WVS2Te2 (P3m1, No. 156), under biaxial strain of +4.5% in the (0001) plane by HSE03 → largest spin moment on one atom 1.337 μB
SrTi2B2O7 (R32) by GGA-PBEsol → largest spin moment on one atom 0.874 μB
BaScV2O6 (P-1, No. 2) by r²SCAN → largest spin moment on one atom 1.750 μB
HfNbTi2O8 (Cmm2), +3% shear strain between [100] and [001] by GGA-PBEsol → largest spin moment on one atom 0.219 μB, energy relative to the unstrained cell 3.653 meV/atom, shear stress 3.464 GPa
Sr2TiMoO6 (I4/m, No. 87) by GGA-PBE (remark: doubtful) → largest spin moment on one atom 0.245 μB
Ba3ScMnO6 (C2/c, No. 15) by r²SCAN → largest spin moment on one atom 3.690 μB
AgMnF4 (P-43m, No. 215) by revPBE → largest spin moment on one atom 3.765 μB
GdGaAl2O6 (Cm) by GGA-PBEsol → largest spin moment on one atom 6.675 μB
CoMg3O4 (Pm) by GGA-PBEsol → largest spin moment on one atom 2.199 μB
Pb3Co2Si4O14 (C2) by PBE+U → largest spin moment on one atom 2.980 μB
nickel orthotellurate (R3, No. 146) by GGA-PBE → largest spin moment on one atom 1.577 μB; vs expt.: ordered moment = 1.93 μB (for Ni, 1.5 K, neutron powder diffraction)
cobalt chloride (C2/m, No. 12) by HSE (remark: not the ground state) → largest spin moment on one atom 2.670 μB; vs expt.: CoCl2 (rhombohedral, R-3m): ordered moment = 3.1 μB (for Co, neutron diffraction)
GdBi2O4Br (P4/mmm, No. 123) by GGA-PBE → largest spin moment on one atom 6.770 μB
Sc3Ni4Ge4 (Immm, No. 71) by GGA-PBE → largest spin moment on one atom 0.000 μB
bismuth ferrite (P4mm, No. 99) by rev-vdW-DF2 → largest spin moment on one atom 3.658 μB; vs expt.: BiFeO3 (rhombohedrally distorted perovskite, R3c): ordered moment = 4.11 μB (single crystal, for Fe)
V3CrP3 (C2/m, No. 12) by GGA-PBE → largest spin moment on one atom 0.000 μB